Cd3SSeTe (space group Imm2), (100) surface, 6.6 Å film by GGA-PBEsol → ionization potential 5.41 eV
alpha-quartz GeO$_{2}$ (space group P3$_{2}$21, trigonal) by GGA-PBE → lattice constant a 5.090 Å, lattice constant c 5.768 Å, density 4.028 g/cm³, mean distance to the nearest neighbour 1.767 Å, shortest distance between two atoms 1.767 Å [lab value: a = 4.987, c = 5.652 Å (alpha-quartz type, 300 K, diffraction), density 4.28 g/cm³ (hexagonal quartz-like)]
ordered In$_{0.25}$Ga$_{0.75}$As$_{0.5}$Sb$_{0.5}$ (space group P3m1, trigonal) by GGA-PBE → formation energy -0.16 eV per atom
GaAgSSe (space group Cc, monoclinic) by PET-MAD-S 1.6 (machine-learned potential) → volume 23.1 Å³ per atom
Ga4ScAlAs6 (space group Cm) by GGA-PBE → formation energy -0.42 eV per atom
ordered Ta$_{0.5}$Nb$_{0.5}$P$_{2}$ (space group Cm, monoclinic), (010)-oriented surface, t$_{film}$ = 6.5 Å by GGA-PBE → calculated band gap 0.00 eV
Ta$_{3}$Se$_{5}$S, nanosheet by GGA-PBE (remark: doubtful) → density of states within about 0.4 eV of the Fermi level 0.637 states/eV per atom
luzonite-type Al$_{0.25}$Ga$_{0.75}$As by GFN1-xTB (tight binding) → energy of mixing from AlAs and GaAs in the F-43m structure -22.85 meV/atom
AgNa$_{2}$Sb (space group Cmcm, orthorhombic) by PET-MAD-S 1.6 (machine-learned potential) → bulk modulus 24 GPa
ordered In$_{0.2}$Ga$_{0.6}$Al$_{0.2}$As (space group Cm, monoclinic) by HSE → calculated widest gap near the Fermi level 0.819 eV, calculated gap between filled and empty levels 0.819 eV
NbTa$_{2}$C$_{3}$ (space group Immm, orthorhombic), (010)-oriented surface, t$_{film}$ = 9.0 Å by GGA-PBE → density of states within about 0.2 eV of the Fermi level 0.346 states/eV per atom
ordered Sr$_{0.5}$Ca$_{0.5}$TiO$_{3}$ (space group I-42m, tetragonal) by PBE0+D3(BJ)-ATM → calculated widest gap near the Fermi level 4.495 eV, calculated gap between filled and empty levels 4.495 eV
LaVN2F2 (space group Imma), (110) surface, 8.0 Å film by PW91 → electron affinity 3.83 eV
AlB2-type ScB$_{2}$ by GGA-PBEsol → volume 9.8 Å³ per atom [lab value: volume 10.08 Å³/atom (diffraction)]
TiSi (space group Cmmm, orthorhombic), (010)-oriented surface, t$_{film}$ = 6.1 Å by GGA-PBE (remark: doubtful: it includes the strain energy of another functional's geometry) → surface energy 1.08 J/m²
Al3V3C4O4 (space group Pm), neutral O vacancy (next to 3 V), 28-atom cell, from the pure elements by r²SCAN (remark: doubtful: it includes the strain energy of another functional's geometry) → formation energy 5.18 eV
anti-CdCl2-type Cs$_{2}$O, (11-20)-oriented surface, t$_{film}$ = 10.3 Å by GGA-PBEsol → electron affinity 1.44 eV [lab value: Cs2O (R-3m): electron affinity 0.6 eV (approximate)]
BN (space group P-6m2), sheet, 1 layer by DFT-LDA → ionization potential 6.07 eV
ZrSi$_{2}$ (space group Cmcm, orthorhombic), (001)-oriented surface, t$_{film}$ = 9.2 Å by DFT-LDA (remark: doubtful: it includes the strain energy of another functional's geometry) → surface energy 1.83 J/m²
InCuS$_{2}$ (space group P6$_{3}$/mmc, hexagonal), point defect Va$_{\mathrm{S}}$ (q = 0), 32-atom supercell, referenced to the pure elements by GGA-PBEsol (remark: doubtful) → formation energy 2.48 eV
NbTiO$_{4}$ (space group Cmmm, orthorhombic) by GGA-PBEsol → density of states within about 0.2 eV of the Fermi level 0.566 states/eV per atom
TaNbN2 (space group P-6), Hf substituting for Ta (3-fold site), 1 in 9 by GGA-PBEsol → density of states within about 0.4 eV of the Fermi level 0.107 states/eV per atom
Ga$_{4}$PN$_{3}$ (space group P3m1, trigonal) by GGA-PBEsol → density of states within about 0.4 eV of the Fermi level 0.062 states/eV per atom
As$_{2}$Se$_{3}$, point defect As$_{\mathrm{Se}}$ (q = 0) (site 1 of 2) in a sheet, 30-atom simulation cell by LAK → electron affinity 4.39 eV